Calculations on ScTiCu₂Si₂ (P2₁/m, No. 11) with r2SCAN yield a volume of 14.6 Å³/atom.
With HSE06, we obtain for CaAgSe₂ (P4/mmm, No. 123) a near-Fermi-level density of states (DOS, window half-width ≈ 0.2 eV) of 0.275 states/eV per atom and a Fermi-surface average of vF of 8.775 10⁵ m/s.
Calculations on AuPbSb (F4̄3m, No. 216) (on the lattice of AuSnSb) with PET-OMat-S (machine-learned potential) yield a polycrystalline longitudinal elastic wave velocity vl of 2.971 km/s, an isotropic aggregate VS of 0.991 km/s and a Debye temperature from elastic wave velocities of 112.3 K.
Calculations on wurtzite cadmium telluride (+3% shear strain between [0001] and [11-20]) with r2SCANh yield a computed direct gap Eg,dir of 1.654 eV. When CdTe (P63mc) is measured, the band gap is 1.47 eV (film, UV-Vis absorption).
With LDA, we obtain for VNbCN (C2/m) (at 12 GPa) a near-Fermi-level density of states (DOS, window half-width ≈ 0.2 eV) of 0.385 states/eV per atom.
With PBEsol, we obtain for CdMg₅S₅Se (P3m1, No. 156) a theoretical density of 2.789 g/cm3, an average nearest-neighbor distance ⟨dNN⟩ of 2.463 Å, a lattice constant a of 4.074 Å, a unit cell dimension c of 19.60 Å and a ⟨dNN⟩ (Mg site, 4-fold coordination) of 2.474 Å.
Calculations on Cu₂MgGeS₂Te₂ (C2, No. 5) with HSE06 yield a computed E_gap of 1.41 eV.
With TM, we obtain for epsilon-iron (+2% uniaxial strain along [1-100]) a near-Fermi-level density of states (DOS, window half-width ≈ 0.2 eV) of 1.219 states/eV per atom, a Fermi-surface average of vF of 3.535 10⁵ m/s, a strain energy of 6.284 meV/atom and a uniaxial normal stress (compression negative) of 9.898 GPa.
With PBEsol, we obtain for Pu₂InSi (P4/mmm, No. 123) (remark: not the ground state) a highest zone-center phonon frequency of the computed cell of 219.8 1/cm and a largest local spin magnetic moment μ_spin of 5.097 Bohr magnetons.
With BEEF-vdW, we obtain for Mg2Hg6S5Se3 (P3m1) a volume of 28.1 Å³/atom.
Calculations on Ti₃PtSi₄ (Pm, No. 6) (-0.75% uniaxial strain along [001]) with PBEsol yield a volume of 14.4 Å³/atom.
Calculations on MoPt₂Se₃Te₃ (Cm, No. 8) with rev-vdW-DF2 yield a theoretical density of 8.658 g/cm3, an average nearest-neighbor distance ⟨dNN⟩ of 2.598 Å, a lattice constant a of 20.30 Å, a cell parameter along the b axis of 3.780 Å, a unit cell dimension c of 5.529 Å and a ∠(a, c) of the conventional cell of 90.77 degrees.